Simulation summary

Crystal, Symmetry, System, experiment, Method, Remark, Result
B7NP3As3, R3m, -, -, DFT (r2SCAN), -, formation energy per atom -0.17 eV atom⁻¹
TaTiMn4B2, Amm2, "uniaxial [100] strain of +2.4%, laterally clamped", -, DFT (PBEsol), -, density of states N(E) averaged over approximately EF ± 0.2 eV 0.878 states/eV per atom; spin polarization near the Fermi level -14.87 %; largest on-site spin moment 0.324 μ_B; strain energy 8.913 meV atom⁻¹; σ_uniaxial (tensile > 0) 11.18 GPa
rhombohedral UCdO4, -, -, -, DFT (PBEsol), doubtful, effective mass of electrons 3.70 m_e
Cu2MnTiS4, Fmm2, in the Cu2MnZrS4 lattice, -, SevenNet-0+D3(BJ) (machine-learned potential), -, K0 60 GPa
Mg2SnGeP4, I-4, -, -, DFT (PBEsol), without LO-TO splitting, highest phonon wavenumber at q = 0 (without LO–TO splitting) 375 1/cm
Li4NCl, R-3m, +3% biaxial strain in the (10-10) plane, -, optB88-vdW, -, strain energy 6.155 meV atom⁻¹; average in-plane stress (σxx + σyy)/2 (tensile > 0) 2.495 GPa
B2 BaO, -, -, -, DFT (LDA), -, V/N 17.3 Å3/atom
Cd4HgZnTe6, P3m1, +1% uniaxial deformation along [0001], -, B3LYP, -, calculated lowest direct bandgap 1.344 eV
NbW4Mo5, P4/mmm, -, -, DFT (PBEsol), without LO-TO splitting, highest phonon wavenumber at q = 0 (without LO–TO splitting) 269 1/cm
Li2Sn2Se3, C2/m, -, -, PET-MAD-S 1.6 (machine-learned potential), -, V/N 24.8 Å3/atom
WMn2AlB4, Pmmm, -, -, DFT (r2SCAN), doubtful, V/N 9.3 Å3/atom
Li8Pb, I4/mmm, -, -, vdW-DF-C09, -, formation energy per atom -0.13 eV atom⁻¹
Cs2SnI6, Fm-3m, -, "volume = 43.67 Å³/atom (293 K, diffraction)", r²SCAN+D3(BJ)-ATM, -, V/N 44.6 Å3/atom
Ga4Al3N3Sb4, R3m, -, -, DFT (PBEsol), -, V/N 20.0 Å3/atom
BSe, R-3m, 3 GPa, -, HSE03, -, calculated lowest direct bandgap 3.662 eV; harmonic average of the effective mass of holes over crystal directions 0.456 m_e
Ti2V6SiGe3, C2, -, -, MACE-MPA-0 (machine-learned potential), -, K0 150 GPa
Hf5Mo4, P-3m1, -, -, DFT (r2SCAN), -, V/N 18.8 Å3/atom
Nb4Co3PtSi8, I-42m, -, -, PET-OMat-S (machine-learned potential), -, formation energy per atom -0.53 eV atom⁻¹
YLuCu2In4, Amm2, -, -, DFT (r2SCAN), -, density of states N(E) averaged over approximately EF ± 0.2 eV 0.379 states/eV per atom
C6H12N2O8, P-1, 2 GPa, -, r²SCAN+D3(BJ), doubtful, effective mass of electrons 4.08 m_e
Sc2As2Se3Te3, Pm, 4 GPa, -, GW (G0W0 from HSE06), -, calculated bandgap 0.51 eV
Pb2FeNbO6, Fm-3m, +2.4% uniaxial deformation along [110], "unstrained PbFe0.5Nb0.5O3 (perovskite, Cm): band gap = 2.67 eV (ceramic)", PBEsol+DMFT, not the ground state, calculated bandgap 2.40 eV
TaSe5, Cmcm, -, -, rVV10, -, density of states N(E) averaged over approximately EF ± 0.4 eV 0.405 states/eV per atom
BaCa2CuSi2O8, P-3m1, -, -, BLYP, doubtful: it includes the strain energy of another functional's geometry, formation energy per atom -2.73 eV atom⁻¹
Ba3Mo2O9, R-3m, -, -, vdW-DF-cx, -, effective mass of electrons 1.00 m_e
SnGe11, C222, -, -, PET-OMat-S (machine-learned potential), -, V/N 25.0 Å3/atom
In3PAsSb, Pm, -, -, PET-MAD-S 1.6+D3(BJ) (machine-learned potential), -, Voigt–Reuss–Hill shear modulus 24.61 GPa; Hill Young's modulus EH 64.30 GPa; VRH Poisson's ratio 0.307; empirical Vickers hardness estimate 3.716 GPa; longitudinal wave velocity of the polycrystalline aggregate 4.020 km s⁻¹; transverse acoustic velocity vT in polycrystalline form 2.123 km s⁻¹
Ca3Ag3AsP2, P-6, -, -, DFT (LDA), -, V/N 19.1 Å3/atom
HfSiC2, Pmc21, -, -, r²SCAN50, -, V/N 12.4 Å3/atom
V2Pd3Pt3, Fmmm, -, -, DFT (PBEsol), -, V/N 14.3 Å3/atom
Fe6O, P-31m, -, -, vdW-DF-cx, -, density of states N(E) averaged over approximately EF ± 0.2 eV 1.180 states/eV per atom; spin polarization near the Fermi level -23.48 %; largest on-site spin moment 2.507 μ_B
K4InBrCl4, Cm, -, -, DFT (PBEsol), doubtful, effective mass of electrons 0.61 m_e